| formula | space group | case | lab value | functional | remark | result |
|---|---|---|---|---|---|---|
| ScTeSe | Cm, No. 8 | - | - | AM05 | - | density of states within about 0.2 eV of the Fermi level 0.352 states/eV per atom |
| Cu3AgIr | Cm, No. 8 | - | - | PET-OMAD-S (machine-learned potential) | - | volume 13.1 Å³/atom |
| BiAlPAs | Cc | - | - | LDA | - | lowest optical phonon at the zone centre (negative if imaginary) 49.11 cm⁻¹ |
| Sn2GeSi | Pmm2 | - | - | LDA | - | density of states within about 0.2 eV of the Fermi level 0.076 states/eV per atom |
| Sn2S3Se | P-1 | +1.6% biaxial strain in the (100) plane | - | r2SCAN+D3(BJ) | - | longest distance from Se to its first shell of neighbours 2.703 Å; strain normal to the (100) plane -1.231 % |
| SrSi2-type barium disilicide | - | - | - | HSE06 | - | lowest optical phonon at the zone centre (negative if imaginary) 56.39 cm⁻¹ |
| AuAg4Ca | R3m, No. 160 | - | - | PET-OMAD-S (machine-learned potential) | - | volume 19.1 Å³/atom |
| Al2Cu2Pt | P3m1, No. 156 | - | - | AM05 | - | volume 14.5 Å³/atom |
| Sn3Ge5 | P-4m2, No. 115 | - | - | GFN1-xTB (tight binding) | - | volume 27.2 Å³/atom |
| table salt | P42/mnm, No. 136 | - | NaCl (Fm-3m): formation enthalpy -411.2 kJ/mol (298 K, Kubaschewski thermochemical tables) | r2SCAN | - | energy of formation -1.98 eV/atom |
| ZrNiGe | Pnma | - | - | PBEsol | - | calculated band gap 0.00 eV |
| Y2La2GePTe2 | P2/m, No. 10 | - | - | AM05 | doubtful: it includes the strain energy of another functional's geometry | energy of mixing from La4GePTe2 and Y4GePTe2 in the P2/m structure 25.28 meV/atom |
| RbIBr | C2/m | - | - | PBEsol | - | mean electron mass 0.62 m_e |
| ZnHfN2 | R-3m | - | - | PBEsol | - | mean electron mass 0.56 m_e |
| ZrSi3C4 | P-4m2, No. 115 | - | - | SevenNet-0 (machine-learned potential) | - | lowest optical phonon at the zone centre (negative if imaginary) 129.5 cm⁻¹ |
| TiZr2VN4 | Cmmm, No. 65 | - | - | LDA | - | net moment 0.08 μB/atom |
| IrGe | R-3m, No. 166 | - | IrGe (phase not stated): band gap 0 eV (a metal, no gap) | r2SCAN+SOC | - | calculated band gap 0.00 eV |
| MgZnS2 | Pna21 | +0.5% biaxial strain in the (001) plane | - | r2SCAN | - | calculated smallest direct gap 3.433 eV |
| TiHf2Se4Te2 | C2/m, No. 12 | - | - | r2SCAN+D3(BJ) | - | lowest optical phonon at the zone centre (negative if imaginary) 49.73 cm⁻¹ |
| PdAuCa2 | Fm-3m, No. 225 | - | - | HSEsol | - | density of states within about 0.2 eV of the Fermi level 0.369 states/eV per atom |
| Al3MgBa | I-4m2, No. 119 | -1% uniaxial deformation along [100] | - | HSE06 | - | volume 24.9 Å³/atom |
| Mo2WSe2Te4 | P-6m2, No. 187 | under biaxial strain of -4.5% in the (0001) plane, other dimensions fixed | - | r2SCAN+rVV10 | - | mean distance to the nearest neighbour 2.630 Å; shortest distance from W to its first shell of neighbours 2.529 Å; longest distance from W to its first shell of neighbours 2.529 Å |
| BeCd2S3 | Cmc21 | - | - | HSE06 | - | calculated smallest direct gap 3.118 eV |
| CuRb2Cs3Sb2 | R-3m, No. 166 | [0001]–[11-20] shear strain: +4.5% | - | r2SCAN | without LO-TO splitting | top optical phonon 230 cm-1 |